Calculations on GeSiO2S2 in C2 with DFT-PBEsol yield a unit-cell parameter a of 7.655 Å, a cell parameter along the b axis of 7.952 Å and a unit-cell edge length c of 7.364 Å.
Calculations on vanadium at the hafnium position in WHfSTe3 in P3m1 (1/4 substitution) with PET-MAD-S 1.6 (machine-learned potential) (remark: doubtful: it includes the strain energy of another functional's geometry) yield a substitution energy of 1.65 eV.
Calculations on V_Zr× in HfZrSi2O8 in I-4 (supercell size: 60 atoms, reference: pure elements) with DFT-PBE yield a formation energy of 16.10 eV.
Calculations on Cd_In (next to 1 P and 3 Sb) in In2PSb in R3m (x_Cd = 25%) with DFT-PBE yield a unit-cell parameter a of 4.335 Å, a unit-cell edge length c of 22.61 Å, a ⟨d⟩ from the doped site to its 4 NNs of 2.768 Å and a relative variation of the volume per atom of -2.069 %.
Calculations on a neutral F vacancy (site 1 of 4) in BaCuF4 in Cmc21 (24-atom cell, from the pure elements) with SevenNet-0 (machine-learned potential) yield a formation energy of 2.63 eV.
With GFN1-xTB (tight binding), we obtain for P_Si (site 4 of 5) in SnSi5C6 in P3m1 (1/15 substitution) a calculated widest band gap in the vicinity of the Fermi level of 1.814 eV and a calculated gap between the highest occupied and lowest unoccupied levels of 0.000 eV.
Calculations on Y3LuO6 (yttrium lutetium oxide) in R3 with HSE06@PBE yield a calculated widest band gap in the vicinity of the Fermi level of 6.263 eV and a calculated gap between the highest occupied and lowest unoccupied levels of 6.263 eV.
Calculations on Sn_Al (site 2 of 3) in Al3GaO6 (aluminum gallium oxide) in R3 (x_Sn = 8.33%) with PBEsol0 yield a calculated widest band gap in the vicinity of the Fermi level of 3.994 eV, a calculated gap between the highest occupied and lowest unoccupied levels of 1.691 eV, a total spin magnetic moment of the cell of 0.988 μB and a largest local spin magnetic moment μ_spin of 0.376 μB. Measurements on Al3GaO6 (alloy, R-3c) find a band gap of 7.88 eV (film, XPS energy-loss onset).
Calculations on Sb_Cd in CdZnS2 (cadmium zinc sulfide) in P3m1 (x_Sb = 11.1%) with DFT-PBEsol (remark: doubtful: the moment doesn't fit the electron count, so bands are partly filled on this k-mesh) yield a total spin magnetic moment of the cell of 0.748 μB and a largest local spin magnetic moment μ_spin of 0.144 μB.
Calculations on a SnSi2Ge3(100) slab in I-4m2 (8.1 Å thick hydrogen-passivated film) with DFT (LDA) yield an EA of 3.33 eV.
Calculations on the (11-20) surface of In2PAs in R3m (4.3 Å film) with DFT-PBE yield a calculated energy band gap of 1.68 eV.
With SevenNet-0 (machine-learned potential), we obtain for HfZrSO3 in Amm2 an average volume per atom of 15.1 Å³/atom.